Computed values

## trigonal tellurium, uniaxial [11̄00] strain of -1%
r2SCAN+D4 results
mean atomic volume: 35 Å³/atom
measured: unstrained Te (P3121): volume 34.00 Å³/atom (diffraction)

## SnGeSi₄ (Cm), uniaxial [100] strain of +0.8%
MACE-MPA-0 (machine-learned potential) results
mean atomic volume: 25 Å³/atom

## antiperovskite PdFe₃N
PBEsol results
mean atomic volume: 11 Å³/atom

## NbAsI (Cm)
PET-OMat-S (machine-learned potential) results
mean atomic volume: 27 Å³/atom

## Cs2RbI3 (I4/mmm), -1.5% uniaxial strain along [001]
MACE-MPA-0+D3(BJ) (machine-learned potential) results
mean atomic volume: 53 Å³/atom

## GaAl₂N₃ (gallium aluminum nitride) (C222), 7.5 GPa
PBEsol results
mean atomic volume: 10 Å³/atom

## TiHfO4 (Cmmm)
PBEsol results
mean atomic volume: 11 Å³/atom

## Sb₂WO₆ (Aea2), biaxial ε_∥ = +4.5%, (010) plane
MACE-MPA-0 (machine-learned potential) results
remark: doubtful: it relaxed to a cell whose proportions differ from the given one's by over 8%
mean atomic volume: 15 Å³/atom
measured: unstrained Sb2WO6 (P-1): volume 14.04 Å³/atom (295 K, diffraction)

## NaBiS2 (I41/amd)
PBEsol results
mean atomic volume: 23 Å³/atom

## Ta2O5 (Pmm2)
CHGNet 0.3.0 (machine-learned potential) results
remark: doubtful
mean atomic volume: 13 Å³/atom
measured: Ta2O5 (Pmmm): volume 12.73 Å³/atom (diffraction)

## Ge2SiC (Cm)
PBEsol results
mean atomic volume: 16 Å³/atom

## cubic rhenium(VI) oxide, uniaxial [001] strain of +2%
PBE results
mean atomic volume: 14 Å³/atom
measured: unstrained ReO3 (Pm-3m): volume 13.02 Å³/atom (diffraction)

## CdC₆ (cadmium carbide) (P6/mmm), 6 GPa
PET-OMat-S (machine-learned potential) results
mean atomic volume: 13 Å³/atom

## Ba₂LaNbO₆ (barium lanthanum niobium oxide) (C2/m)
PBE results
mean atomic volume: 17 Å³/atom
measured: volume 16.10 Å³/atom (diffraction)

## ordered Sn₀.₅Ge₀.₅O₂ (P4̄2₁m)
PET-MAD-S 1.6+D3(BJ) (machine-learned potential) results
mean atomic volume: 11 Å³/atom

## Zr₄Cr₃N₇ (zirconium chromium nitride) (C2/m), uniaxial [100] strain of -2%
PBEsol results
mean atomic volume: 10 Å³/atom

## CaMg2Bi2 (P-3m1)
PBEsol results
mean atomic volume: 29 Å³/atom
measured: volume 29.57 Å³/atom (173 K, diffraction)

## Ti₂ZrN₂O (I4mm), biaxial ε_∥ = +0.5%, (100) plane
PBEsol results
mean atomic volume: 10 Å³/atom

## SrSc₂NbO₆ (strontium scandium niobium oxide) (R32), 4.5 GPa
PBE results
mean atomic volume: 13 Å³/atom

## B2 AuMg (Pm-3m)
PBEsol results
mean atomic volume: 17 Å³/atom
measured: volume 17.31 Å³/atom (diffraction)

## chalcopyrite zinc silicon diarsenide
LDA results
mean atomic volume: 21 Å³/atom

## Ir2Pb2O7 (Fd-3m), +1% biaxial strain in the (111) plane
PBEsol results
mean atomic volume: 12 Å³/atom

## LiTa₂O₅ (lithium tantalum oxide) (Pnma)
PBEsol results
mean atomic volume: 13 Å³/atom

## Al-Ni compound AlNi (P3m1)
PBE results
mean atomic volume: 13 Å³/atom
measured: AlNi (Pm-3m): volume 11.96 Å³/atom (diffraction)